## NaLiTiMoO₆ (No. 146)
LDA results
theoretical VBM–CBM gap: 2.35 eV

## TiNbO₄ (No. 65)
optB88-vdW+U results
theoretical VBM–CBM gap: 0.00 eV

## cubic potassium metatantalate
HSE06 results
theoretical VBM–CBM gap: 3.59 eV
experiment: band gap = 3.6 eV (n-type)

## CsNaGeAs₂ (No. 46)
HSE06@PBE results
theoretical VBM–CBM gap: 1.35 eV

## Li2O (Pn-3m)
GW (G₀W₀@PBEsol) results
theoretical VBM–CBM gap: 4.54 eV
experiment: Li2O (Fm-3m): band gap = 8.0 eV

## Al2PAs (R3m), -0.5% biaxial strain in the (0001) plane
HSE06@PBE results
theoretical VBM–CBM gap: 2.01 eV

## IrCuAl6 (P-6m2), at 7.5 GPa
r2SCAN results
theoretical VBM–CBM gap: 0.00 eV

## AgAsO₂ (No. 99), at a pressure of 1.5 GPa
PBE results
theoretical VBM–CBM gap: 0.00 eV

## HfSO₄, two-dimensional (2D) nanosheet
HSE06@PBE results
remark: doubtful: the step to a band edge, which was taken from another method's bands, may not hold here
theoretical VBM–CBM gap: 0.44 eV

## WMoSe4 (P-6m2), +0.8% biaxial strain in the (0001) plane
GW (G₀W₀@LDA) results
theoretical VBM–CBM gap: 1.23 eV
experiment: Mo0.5W0.5Se2 (monolayer, P63/mmc): optical gap = 1.57 eV (monolayer, 300 K, photoluminescence)

## MgZnO2 (P3m1), +1.5% biaxial strain in the (0001) plane
GW (G₀W₀@PBE) results
theoretical VBM–CBM gap: 3.36 eV
experiment: Mg0.5Zn0.5O (alloy): band gap = 4.5 eV (film)

## TaVS2 (R-3m)
PBEsol results
theoretical VBM–CBM gap: 0.00 eV

## dicesium tin hexaiodide (Cs₂SnI₆) (No. 225)
TPSS results
theoretical VBM–CBM gap: 0.39 eV

## InGa₄As₅ (No. 160), ε_[11̄00] = -1.6%, uniaxial
PBE results
theoretical VBM–CBM gap: 0.00 eV
experiment: Ga0.8In0.2As (alloy, F-43m): band gap = 1.13 eV (film, 300 K, direct; epitaxial single crystal on (100) GaAs, n = 1e17-1e18 cm-3, electroreflectance)

## Cd2SSe (R-3m), -1.6% biaxial strain in the (0001) plane
PBE results
theoretical VBM–CBM gap: 0.00 eV

## MgHfSi₂O₇ (No. 5), -1.2% (010) biaxial strain
HSE06@PBE results
theoretical VBM–CBM gap: 6.58 eV

## hcp nickel, +1.5% (0001) biaxial strain
PBEsol results
theoretical VBM–CBM gap: 0.00 eV
experiment: unstrained Ni (Fm-3m): band gap = 0 eV (a metal, no gap)

## Al₃GaO₆ (No. 146)
HSE06@PBE results
theoretical VBM–CBM gap: 6.37 eV
experiment: Al3GaO6 (alloy, R-3c): band gap = 7.88 eV (film, XPS energy-loss onset)

## Hf₅S₂Se₈ (No. 164)
PBE+D3(BJ) results
theoretical VBM–CBM gap: 0.28 eV
experiment: HfS0.4Se1.6 (alloy, CdI2-type layered hexagonal, P-3m1): band gap = 1.35 eV (300 K, optical absorption)

## ZrTaC2 (R-3m), +1.2% uniaxial strain along [0001]
PBEsol results
theoretical VBM–CBM gap: 0.00 eV

## HfVS₄ (No. 187), spin-restricted
r2SCAN results
theoretical VBM–CBM gap: 0.00 eV

## CsKMgS₂ (No. 115)
PBE0@PBE results
theoretical VBM–CBM gap: 3.82 eV

## Sc2InN3 (P-3m1)
PBE results
theoretical VBM–CBM gap: 1.02 eV

## cubic barium zirconium oxide
HSE06 results
theoretical VBM–CBM gap: 4.50 eV
experiment: band gap = 5.0 eV (perovskite, powder, optical spectroscopy)